{"compound": "WNiRbCl6", "space_group": "Pmma", "system": "double counting: following, kelvin: 600", "method": "PBEsol+DMFT at 600 K, paramagnetic", "paramagnet's gap by DMFT [eV]": 0.0, "mass enhancement by DMFT": 1.0, "electronic heat capacity coefficient γ by DMFT, per formula unit [mJ/(mol K²)]": 3.5, "paramagnet's largest lasting local moment along one axis by DMFT [μB]": 1.9, "largest instantaneous local moment along one axis by DMFT [μB]": 1.91}
{"compound": "Tl2CdRbP3", "space_group": "P42/mmc", "method": "r2SCAN", "energy of formation [eV per atom]": -0.1}
{"compound": "Dion–Jacobson layered perovskite Nb2LaRbO7", "space_group": "P4/mmm", "method": "HSE06", "computed band gap [eV]": 3.1}
{"compound": "Ag2BaGeS4", "space_group": "I-42m", "method": "HSE06", "computed least direct gap [eV]": 2.16}
{"compound": "CuK5O2Te", "space_group": "P4/mmm", "method": "r²SCAN+rVV10", "volume [Å³ per atom]": 28}
{"compound": "InCo2Gd", "space_group": "Pmma", "method": "r2SCAN", "volume [Å³ per atom]": 18}
{"compound": "RuFeLaSi2", "space_group": "I-4m2", "method": "r2SCAN", "bulk modulus [GPa]": 114}
{"compound": "Ti7O10", "space_group": "C2/m", "method": "r2SCAN", "density [g/cm³]": 4.73, "cohesive energy [eV/atom]": 6.70, "states at Fermi level [per eV per atom]": 0.405}
{"compound": "Cu2TlSe2", "space_group": "I4/mmm", "method": "r2SCAN", "volume [Å³ per atom]": 21}
{"compound": "PbInTi6", "space_group": "P4/mmm", "method": "r2SCAN", "density [g/cm³]": 6.83, "cohesive energy [eV/atom]": 4.32, "states at Fermi level [per eV per atom]": 0.67}
{"compound": "Ba2GeTe4", "space_group": "I-42m", "method": "r²SCAN+rVV10", "volume [Å³ per atom]": 38}
{"compound": "Fe2Mn2Ba4O9", "space_group": "C2", "method": "r2SCAN", "volume [Å³ per atom]": 15}
{"compound": "Lu2Sr2S5", "space_group": "Amm2", "system": "start: r²SCAN", "method": "G₀W₀@r²SCAN", "least direct gap by G0W0 from r2SCAN [eV]": 2.17, "excess of the least direct gap over the band gap by G0W0 from r2SCAN [eV]": 0.00}
{"compound": "Ba4Fe4O11", "space_group": "Cmmm", "system": "element: F", "method": "the filling of voids (a learned potential's choice of filling)", "F atoms taken up per formula unit": 1}
{"compound": "AuPbAgS2", "space_group": "C2/c", "method": "HSE06", "computed band gap [eV]": 1.3}
{"compound": "FeNa2O3", "space_group": "P-1", "method": "r2SCAN", "largest atomic moment [μB]": 2.97, "magnetisation [T]": 0.00, "lead of parallel spins over the best other order [meV per magnetic atom]": -121}
{"compound": "FeCaF5", "space_group": "C2/c", "system": "compare: mixture", "method": "PBE against the same mixture", "energy in PBE above the mixture of its competing phases [meV per atom]": 6}
{"compound": "Sn2ZnCl6", "space_group": "P21/c", "method": "HSE06", "computed least direct gap [eV]": 4.20}
{"compound": "cubic perovskite NH4MnCl3", "space_group": "P-43m", "method": "r²SCAN+rVV10", "computed band gap [eV]": 3.8}
{"compound": "rhombohedral CsGeBr3", "space_group": "R3m", "method": "r2SCAN", "density [g/cm³]": 4.03, "energy above competing phases [meV/atom]": -30, "cohesive energy [eV/atom]": 2.95}
{"compound": "MgMnAu2", "space_group": "Fm-3m", "method": "r2SCAN", "computed band gap [eV]": 0.0}
{"compound": "Cr2CaO4", "space_group": "Fd-3m", "method": "r²SCAN+U", "density [g/cm³]": 4.21, "expt.": "Cr2CaO4 (phase not stated): density 4.8 g/cm³ (pycnometry)"}
{"compound": "Fe3Mn2F15", "space_group": "C2", "method": "r²SCAN+U", "energy of formation [eV per atom]": -2.7}
{"compound": "NiI2", "space_group": "Pnnm", "method": "r²SCAN+rVV10", "largest atomic moment [μB]": 1.35, "magnetisation [T]": 0.00, "lead of parallel spins over the best other order [meV per magnetic atom]": -119, "expt.": "NiI2 (R-3m): ordered moment 1.6 μB (for Ni, at 4.2 K)"}